First-principles data

| Formula | Symmetry | System | Theory | Remark | Result | expt. |
|---|---|---|---|---|---|---|
| Li2Co3B | #212 | - | GGA-PBE | - | formation energy per atom 0.0 eV atom⁻¹ | - |
| Sc6InN7 | R-3m | - | GGA-PBE | - | calculated energy gap 0.3 eV | - |
| Sr2HfTiO6 | #25 | - | GGA-PBEsol | doubtful | hole effective mass (harmonic mean over directions) 1.312 m0 | - |
| Cu3N | Pm-3m | -1.2% uniaxial strain along [001] | HSE | - | calculated energy gap 0.8 eV | unstrained Cu3N (Pm-3m): band gap 1.75 eV |
| Na2TiO3 | #15 | uniaxial strain ε = +0.5% along [001] | r2SCAN0 | - | calculated smallest valence-to-conduction band gap at the same k-point 6.177 eV | - |
| Ba3ZrTi2O9 | #38 | uniaxial strain ε = -1% along [100] | GGA-PBE | - | ΔE vs. the undeformed cell 0.829 meV atom⁻¹; applied uniaxial stress (σ > 0 for tension) -1.849 GPa | - |
| In3AlP2As2 | #8 | - | GGA-PBE | - | atomic volume 26 Å3/atom | - |
| WCu | #166 | - | GGA-PBEsol | - | formation energy per atom 0.4 eV atom⁻¹ | - |
| Co2HfSi2 | #139 | uniaxial strain ε = +2.4% along [001] | PET-OMAD-S (machine-learned potential) | - | atomic volume 13 Å3/atom | - |
| manganese sulfide | #166 | -3.6% biaxial strain parallel to (0001) | r²SCAN | - | maximum spin magnetic moment on a single atom 4.219 μ_B | unstrained MnS (α, Fm-3m): ordered moment 5 μB (for Mn, 4.2 K) |
| 1T-palladium ditelluride | - | -2% biaxial strain parallel to (0001) | r²SCAN | - | atomic volume 25 Å3/atom | unstrained PdTe2 (P-3m1): volume 23.90 Å³/atom (113 K, diffraction) |
| SrAl2HfO6 | #123 | 6 GPa | GGA-PBE | - | electron effective mass 0.57 m0 | - |
| aluminum antimonide | - | - | RPBE+D4 | - | static k value 12 | static permittivity 11 (300 K) |
| bct carbon | #139 | - | GFN1-xTB (tight binding) | - | compression modulus 493 GPa | C (diamond, Fd-3m): bulk modulus 442 GPa |
| TaOs2Al | #225 | - | GGA-PBE | - | density of states within about 0.2 eV of the Fermi energy 0.050 states/eV per atom | - |
| HfGe2Si3N8 | #5 | -3% biaxial strain parallel to (001) | MACE-MPA-0 (machine-learned potential) | - | atomic volume 11 Å3/atom | - |
| lithium nitrate | #167 | - | PBE+D3 | - | atomic volume 10 Å3/atom | - |
| Pb2FeNbO6 | Pmm2 | spins alternating (010) planes | LAK | - | net spin moment 0.0 μB per atom | - |
| CsRbAgInCl6 | #216 | - | GGA-PBEsol | - | calculated energy gap 0.8 eV | - |
| MnSb2F12 | - | 2D form, uniaxially strained in-plane by +0.75%, normal to a shortest lattice vector | HSE03 | - | electron affinity (EA) 5.5 eV | - |
| AlWCP | #156 | - | PET-OMAD-S (machine-learned potential) | - | single-crystal elastic constant C44 46.53 GPa; ν (Hill average) 0.369; polycrystalline longitudinal elastic wave velocity vl 5.531 km s⁻¹; polycrystalline shear wave velocity 2.521 km s⁻¹; elastic Debye temperature θD 341.2 K | - |
| Mo2Ni | P-3m1 | - | LDA | - | atomic volume 14 Å3/atom | - |
| GaAlPSb | R3m | - | MACE-MPA-0 (machine-learned potential) | without LO-TO splitting | top zone-centre optical mode 373 1/cm | - |
| GeSi5 | #44 | sheared by +2.4% between the [100] and [001] axes | GFN1-xTB (tight binding) | - | hole effective mass (harmonic mean over directions) 0.290 m0; ΔE vs. the undeformed cell 2.180 meV atom⁻¹; shear stress 1.303 GPa | - |
| polar orthorhombic zirconia | - | -1.5% biaxial strain parallel to (001) | PBE0@PBE | - | calculated energy gap 6.7 eV | unstrained ZrO2 (phase not stated): band gap 5.8 eV |
| gallium nitride | #194 | - | rev-vdW-DF2 | doubtful | hole effective mass (harmonic mean over directions) 1.617 m0 | GaN (P63mc): hole mass 0.6 m_e (300 K) |
| Ni5In4Sn | Cm | on the lattice of Cu5In4Sn | LDA | - | density of states within about 0.2 eV of the Fermi energy 0.773 states/eV per atom | - |
| tungsten phosphide | #187 | - | GGA-PBE | - | calculated density 12.16 g cm⁻³; average nearest-neighbor distance 2.469 Å; a 3.247 Å; c-axis length 3.214 Å; mean bond length between the W site and its 6 nearest neighbours 2.469 Å | WP (MnP-type, Pnma): density 12.3 g/cm³ |
| GaAlBN3 | #156 | 4.5 GPa | GGA-PBE | - | a 2.970 Å; c-axis length 14.59 Å; calculated density 4.455 g cm⁻³; average nearest-neighbor distance 1.732 Å; smallest first-neighbour distance of boron 1.510 Å; largest B–ligand distance in the first coordination shell 1.511 Å | - |
| Fe2CoGa | P4/mmm | - | revPBE | - | density of states within about 0.2 eV of the Fermi energy 0.718 states/eV per atom; average Fermi velocity 2.358 10⁵ m/s; near-EF spin polarization -75.04 %; maximum spin magnetic moment on a single atom 2.458 μ_B | - |
| CuMnSb | I-4m2 | - | BLYP | - | density of states within about 0.4 eV of the Fermi energy 0.374 states/eV per atom; maximum spin magnetic moment on a single atom 3.871 μ_B | CuMnSb (cubic half-Heusler, F-43m): ordered moment 3.9 μB (for Mn) |
| TiVS3Se | #156 | constrained to the TiMoS3Se lattice | PBE+D3(BJ) | - | average nearest-neighbor distance 2.408 Å; mean bond length between the V site and its 6 nearest neighbours 2.379 Å | - |